{"compound": "BiSbSe₂Te", "system": "free-standing 2D crystal", "method": "PBE", "lattice constant a [Å]": 4.204, "average nearest-neighbor distance [Å]": 2.922, "thickness excluding van der Waals radii [Å]": 7.240}
{"compound": "In₃Ag₅O₄", "space_group": "Cm", "method": "PBEsol", "remark": "doubtful: the gap is so narrow that the bands may be crossed or inverted", "calculated bandgap [eV]": 0.04}
{"compound": "ZrGeSiO₆", "space_group": "P2", "method": "PBE", "m_e* [m_e]": 0.79}
{"compound": "Sc2Sb2S3Te3", "system": "sheet", "method": "PBEsol", "electron affinity [eV]": 4.28}
{"compound": "AgTlTeO₃", "space_group": "Iba2", "system": "[100], [010] shear strain component = +3.38%", "method": "PBE", "m_e* [m_e]": 0.57}
{"compound": "Pb2HfSnO6", "space_group": "P4/mmm", "system": "at 2.5 GPa", "method": "PBEsol", "cell volume per atom [Å3/atom]": 13.4}
{"compound": "ordered Cd₀.₅Hg₀.₅Te", "space_group": "P3m1", "method": "PBE", "cell volume per atom [Å3/atom]": 36.6}
{"compound": "Ga4Al2P3As3", "space_group": "Cm", "system": "+2% uniaxial strain along [010]", "method": "HSE06@PBE", "calculated minimum vertical band gap [eV]": 1.527}
{"compound": "silicon-II", "method": "r2SCAN", "density of electronic states g(E) within roughly 0.2 eV on either side of the Fermi level [states/eV per atom]": 0.328, "mean Fermi velocity ⟨v_F⟩ [10⁵ m/s]": 13.43}
{"compound": "YAlN₂", "space_group": "R3̄m", "method": "PBEsol", "calculated minimum vertical band gap [eV]": 2.029}
{"compound": "In3Al2P3As2", "space_group": "Cm", "system": "+1.5% biaxial strain in the (001) plane, other dimensions held", "method": "PBEsol", "m_e* [m_e]": 0.07}
{"compound": "Ge₇S₂Se₅", "space_group": "C2/m", "method": "PET-MAD-S 1.6 (machine-learned potential)", "G_H [GPa]": 31.04, "polycrystalline Young's modulus (Hill) [GPa]": 74.15}
{"compound": "AuIn₃", "space_group": "C2/m", "system": "under biaxial strain of -1.5% in the (001) plane", "method": "PET-MAD-S 1.6 (machine-learned potential)", "remark": "doubtful: it relaxed to a cell whose proportions differ from the given one's by over 8%", "cell volume per atom [Å3/atom]": 24.4}
{"compound": "MgSnO₂", "space_group": "P4mm", "method": "rVV10", "m_e* [m_e]": 0.53}
{"compound": "24R-silicon carbide", "system": "[0001], [11̄00] shear strain component = +3.6%", "method": "SevenNet-0+D3(BJ) (machine-learned potential)", "strain energy [meV/atom]": 4.429, "shear stress [GPa]": 3.842}
{"compound": "Li₂HfWO₆", "space_group": "R3", "system": "-4.5% axial strain along [0001] at fixed cross-section", "method": "PBE", "remark": "doubtful", "m_e* [m_e]": 1.34}
{"compound": "corundum-type In2O3", "space_group": "R-3c", "expt.": "formation enthalpy = -925.92 kJ/mol (α, 298 K)", "method": "LAK", "remark": "doubtful: it includes the strain energy of another functional's geometry", "ΔE_f [eV per atom]": -2.00}
{"compound": "ordered WS₁.₅Se₀.₅", "space_group": "Cm", "system": "under biaxial strain of +2% in the (100) plane", "method": "GFN1-xTB (tight binding)", "strain energy [meV/atom]": 9.640, "mean biaxial stress (tension positive) [GPa]": 4.306}
{"compound": "PbSnAs₂", "space_group": "R3m", "system": "(0001) plane strained biaxially by +1.6%, remaining dimensions unchanged", "method": "PBE+D3(BJ)", "average nearest-neighbor distance [Å]": 2.683, "shortest Sn nearest-neighbour distance [Å]": 2.607, "longest Sn bond length in the first coordination shell [Å]": 2.712}
{"compound": "BaSrHf2O6", "space_group": "Fm-3m", "method": "r2SCAN", "cell volume per atom [Å3/atom]": 14.3}
{"compound": "ordered Ta₀.₅Nb₀.₅Mo", "space_group": "C2/m", "method": "BLYP", "density of electronic states g(E) within roughly 0.2 eV on either side of the Fermi level [states/eV per atom]": 0.649, "mean Fermi velocity ⟨v_F⟩ [10⁵ m/s]": 6.999}
{"compound": "SrIn₂P₂", "space_group": "P6₃/mmc", "system": "uniaxial strain ∥ [0001]: +1.5%", "expt.": "unstrained SrIn2P2 (hexagonal layered, P63/mmc): a = 4.095, c = 17.812 Å (single crystal, quoted from earlier crystal growth work)", "method": "PBEsol", "lattice constant a [Å]": 4.080, "c-axis lattice parameter [Å]": 18.01, "density [g/cm3]": 4.852, "average nearest-neighbor distance [Å]": 2.709, "shortest Sr nearest-neighbour distance [Å]": 3.060, "longest Sr bond length in the first coordination shell [Å]": 3.060}
{"compound": "GaSc₃O₆", "space_group": "R3", "system": "under biaxial strain of +1% in the (0001) plane", "method": "optB88-vdW", "cell volume per atom [Å3/atom]": 11.5}
{"compound": "CdTiSb₂", "space_group": "P3m1", "method": "SCAN", "remark": "doubtful", "density of electronic states g(E) within roughly 0.2 eV on either side of the Fermi level [states/eV per atom]": 0.343}